Computed values

ordered Sc0.5Al0.5YN2 (No. 65) (cell parameters taken from ScIn2AlN4) was studied in PBE0, where its calculated smallest direct gap equals 1.881 eV.
Experimentally, SiO2 (P42/mnm) has an optical gap of 8.75 eV (single crystal, 290 K, optical absorption threshold). Within HSE06@PBE, β-cristobalite SiO2 (No. 122) is found to have a calculated smallest direct gap of 7.724 eV.
GaBPSb (No. 156) (ε_biax = +4.5% in the (0001) plane) was studied in PBE0@PBE, where its calculated smallest direct gap equals 1.416 eV.
Experiment gives InP (F-43m) a band gap of 1.35 eV (cubic (-43m)). zinc-blende InP (F-43m) was studied in PBE+D3(BJ), where its calculated smallest direct gap equals 0.644 eV.
Li2O (No. 225) (-3% (001) biaxial strain, out-of-plane dimension fixed) was studied in LDA, where its calculated smallest direct gap equals 5.957 eV.
GeSiC2 (R3m) (+1% biaxial strain in the (0001) plane) was studied in PBE0@PBE, where its calculated smallest direct gap equals 3.581 eV.
CaGaSiH (P3m1) (-1.5% biaxial strain in the (0001) plane) was studied in GW (G₀W₀@PBE), where its calculated smallest direct gap equals 1.949 eV.
Measurements on SiC (3C, F-43m) find a smallest direct gap of 6.0 eV (298 K). 6H-SiC (No. 186) (initial space group P63mc, form 1) was studied in GFN1-xTB (tight binding), where its calculated smallest direct gap equals 2.961 eV.
Within B3LYP, InBN2 (No. 115) (+1% (001) biaxial strain, out-of-plane dimension fixed) is found to have a calculated smallest direct gap of 2.420 eV.
ordered Sn0.25Si0.75 (No. 115) (ε_biax = +0.75% in the (001) plane) was studied in PBEsol, where its calculated smallest direct gap equals 0.382 eV.
Experimentally, BP (F-43m) has a smallest direct gap of 4.25 eV (film, photo- and electroreflectance). zinc blende BP (No. 216) (-1% strain applied along the [110] axis) was studied in GW (G₀W₀@PBE), where its calculated smallest direct gap equals 4.164 eV.
HfNiGe (No. 216) (-3.6% (001) biaxial strain, out-of-plane dimension fixed) was studied in LDA (VWN), where its calculated smallest direct gap equals 1.025 eV.
ordered Sc0.5Ga0.5N (No. 115) (cell parameters taken from ScAlN2) was studied in WC, where its calculated smallest direct gap equals 2.933 eV.
B2NAs (No. 115) was studied in r2SCAN, where its calculated smallest direct gap equals 0.154 eV.
vacancy-ordered double perovskite Cs2PbCl6 (Fm-3m) was studied in GW (G₀W₀@PBE), where its calculated smallest direct gap equals 3.079 eV.
Measurements on C (diamond, Fd-3m) at ambient pressure find a smallest direct gap of 7.4 eV (300 K). Within SCC-DFTB (tight binding), C (Fd-3m) (at 9 GPa) is found to have a calculated smallest direct gap of 7.050 eV.
AlBP2 (No. 115) (ε_biax = -1.5% in the (110) plane) was studied in PBE0@PBE, where its calculated smallest direct gap equals 1.917 eV.
Within PBEsol, rhombohedral NaN3 (6 GPa) is found to have a calculated smallest direct gap of 4.183 eV.
In experiments on unstrained CdTe (F-43m), the band gap is 1.56 eV (0 K). Within GW (G₀W₀@PBEsol), zinc blende CdTe (ε_biax = -1% in the (001) plane) is found to have a calculated smallest direct gap of 1.332 eV.
When unstrained GaAs (F-43m) is measured, the band gap is 1.43 eV (bulk). Within GW (G₀W₀@PBE), ZB GaAs (ε_biax = -3% in the (111) plane) is found to have a calculated smallest direct gap of 1.347 eV.
Experiment gives unstrained GeO2 (rutile, P42/mnm) an optical gap of 5.35 eV (direct-allowed transition). Within GW (G₀W₀@PBEsol), rutile GeO2 (P42/mnm) (+1% biaxial strain in the (001) plane) is found to have a calculated smallest direct gap of 3.526 eV.
Within r²SCAN+D4, ZnSiN2 (R3m) (+1.5% biaxial strain in the (0001) plane) is found to have a calculated smallest direct gap of 1.039 eV.
Within mBJ, Sc2GaN3 (No. 139) (-3% strain applied along the [001] axis) is found to have a calculated smallest direct gap of 1.496 eV.
When CdS (F-43m) is measured, the band gap is 2.42 eV (sphalerite, 298 K). Within PBEsol, cubic CdS (No. 216) is found to have a calculated smallest direct gap of 0.971 eV.
Experimentally, BN (hexagonal (layered), P63/mmc) has a smallest direct gap of 6.42 eV (film, 300 K, photocurrent excitation spectroscopy). Within PBE0, BN (F-43m) (+0.5% biaxial strain in the (001) plane) is found to have a calculated smallest direct gap of 11.18 eV.
Within PBEsol, Al3P2Sb (No. 119) is found to have a calculated smallest direct gap of 1.110 eV.
Within PBEsol, ordered Ga0.5Al0.5N (No. 166) (ε_biax = -1% in the (11-20) plane) is found to have a calculated smallest direct gap of 2.825 eV.
half-Heusler TiCoSb was studied in WC, where its calculated smallest direct gap equals 1.795 eV.
Experimentally, unstrained AlP (F-43m) has a smallest direct gap of 3.6 eV (298 K). Within r²SCAN+D3(BJ), B3 AlP (ε_biax = -1.6% in the (110) plane) is found to have a calculated smallest direct gap of 3.913 eV.
Experimentally, unstrained PbTe (rocksalt, Fm-3m) has a smallest direct gap of 0.32 eV (300 K, direct). rock salt PbTe (+1.5% (001) biaxial strain, out-of-plane dimension fixed) was studied in GW (G₀W₀@PBE), where its calculated smallest direct gap equals 1.103 eV.
Within r2SCAN, loellingite FeAs2 (+3% strain applied along the [100] axis) is found to have a calculated smallest direct gap of 0.667 eV.
In the lab, unstrained NaF (NaCl structure, Fm-3m) shows a band gap of 11.6 eV. rock salt NaF (No. 225) (under uniaxial strain of -3% in the [110] direction, other dimensions fixed) was studied in PBE0@PBE, where its calculated smallest direct gap equals 9.416 eV.